γ-GaSe by HSE06+D3(BJ) → calculated smallest direct gap 1.863 eV [experiment: band gap 2.0 eV]
Zn6S3SeTe2 (space group No. 156) by DFT-PBEsol → bulk modulus 63 GPa
TiMoCN (space group No. 174) by optB88-vdW → density of states within about 0.4 eV of the Fermi level 0.453 states/eV per atom
TaVTi4Ga2 (space group No. 139), ε_biax = -2% in the (001) plane by SevenNet-l3i5 (machine-learned potential) (remark: doubtful: it relaxed to a cell whose proportions differ from the given one's by over 8%) → energy relative to the unstrained cell 1.259 meV/atom, mean in-plane stress, positive in tension -0.585 GPa
InSbS4 (space group P2/m), -1% uniaxial strain along [010] by rVV10 (remark: without LO-TO splitting) → top optical phonon 313 cm⁻¹
In2Ga3Sb5 (space group R3m) by DFT-r2SCAN → density 5.542 g/cm³, mean distance to the nearest neighbour 2.700 Å, lattice constant a 4.457 Å, lattice constant c 54.73 Å, mean distance from the Sb site to its 4 nearest neighbours 2.733 Å
Sn3Pb3S2Se4 (space group No. 5), ε_biax = -0.5% in the (010) plane by DFT-PBEsol → volume 26.2 Å³ per atom
WVTiC3 (space group No. 174) by DFT-PBEsol → density of states within about 0.2 eV of the Fermi level 1.030 states/eV per atom, spin polarisation near the Fermi level -0.66 %, shear modulus (Hill average) 132.3 GPa, Young's modulus (Hill average) 345.4 GPa, elastic constant C11 460.1 GPa, elastic constant C12 196.6 GPa
In4AlN2Sb3 (space group No. 160) by DFT-r2SCAN (remark: without LO-TO splitting) → top optical phonon 684 cm⁻¹
Li2NaTaS4 (space group No. 111), ε_biax = +4.5% in the (001) plane by GW (G₀W₀@HSE06) → calculated band gap 6.05 eV
Nb3MoRu2 (space group No. 65), ε_biax = -1.5% in the (001) plane by DFT-HSE06 → calculated band gap 0.00 eV
Ca2In2S5 (space group No. 164), ε_biax = +0.8% in the (0001) plane by DFT (LDA) → volume 24.1 Å³ per atom
Ge8SiC (space group No. 44), ε_biax = -1.2% in the (001) plane by r2SCAN+D3(BJ)-ATM → density of states within about 0.2 eV of the Fermi level 0.050 states/eV per atom
Mg5SeS2Te2 (space group Imm2) by PET-MAD-S 1.6 (machine-learned potential) → energy of formation -1.37 eV per atom
ZrAs2O6F2 (space group No. 164) by r2SCAN+D3(BJ) → mean electron mass 0.66 electron masses
ordered Ga1.5Al0.5PN (space group No. 25) by PET-OMat-S (machine-learned potential) → shear modulus (Hill average) 70.05 GPa, Young's modulus (Hill average) 172.6 GPa, highest zone-centre vibration of the computed cell 568.5 cm⁻¹, energy of mixing from Ga3AlN4 and Ga3AlP4 in the Pmm2 structure 231.3 meV/atom, Poisson's ratio (Hill average) 0.232, Vickers hardness (empirical estimate) 10.58 GPa
LiInF4 (space group No. 65) by DFT-PBEsol → static permittivity 8.1
In3AsS2Se4 (space group No. 8) by rVV10 → energy of formation -0.44 eV per atom
La2SeF2Cl2 (space group No. 166) by PET-MAD-S 1.6+D3(BJ) (machine-learned potential) → lowest optical phonon at the zone centre (negative if imaginary) 52.89 cm⁻¹
Ra2SrWO6 (space group No. 12) by PET-MAD-S 1.6 (machine-learned potential) → volume 16.6 Å³ per atom
Al3P2Sb (space group No. 156), -2.4% uniaxial strain parallel to [11-20] by r2SCAN0 → calculated smallest direct gap 2.263 eV
ZrNiCu4 (space group F-43m) by PET-OMat-S (machine-learned potential) → volume 13.3 Å³ per atom
V2Al3 (space group No. 12) by revTPSS (remark: doubtful: it includes the strain energy of another functional's geometry) → energy of formation -0.23 eV per atom
MnGaGe (space group No. 129), -1.6% uniaxial strain parallel to [100] by DFT-PBEsol → volume 14.4 Å³ per atom
ordered Sn0.5Ge0.5Se0.5S0.25Te0.25 (space group No. 6) by r2SCAN+rVV10 → density 5.505 g/cm³, mean distance to the nearest neighbour 2.602 Å, lattice constant a 4.688 Å, lattice constant b 3.987 Å, lattice constant c 11.30 Å, β of the conventional cell 90.35 °
Ti4TaV3Mn2 (space group No. 38), +3% uniaxial strain parallel to [100] by BEEF-vdW → calculated band gap 0.00 eV
ordered Mg0.75Cd0.25O (space group No. 65), P = 5 GPa by BEEF-vdW → calculated smallest direct gap 2.754 eV
ZrNi2Ge (space group No. 194) by MACE-MPA-0 (machine-learned potential) → bulk modulus 169 GPa
PdIn (space group No. 191) by DFT-PBEsol → density of states within about 0.2 eV of the Fermi level 0.412 states/eV per atom, Drude plasma energy (mean over directions) 5.582 eV, Drude plasma energy (in the basal plane) 3.421 eV, Drude plasma energy (along c) 8.371 eV, resistivity times mean free path, ρλ (mean over directions) 13.91 10⁻¹⁶ Ω m², resistivity times mean free path, ρλ (in the basal plane) 29.48 10⁻¹⁶ Ω m²
AuPO4 (space group No. 82) by PET-MAD-S 1.6 (machine-learned potential) → volume 12.4 Å³ per atom
SrZnGa2O5 (space group No. 5) by DFT-PBEsol → volume 12.7 Å³ per atom
ZnAl4Sb4S (space group No. 160) by DFT-PBEsol → mean electron mass 0.13 electron masses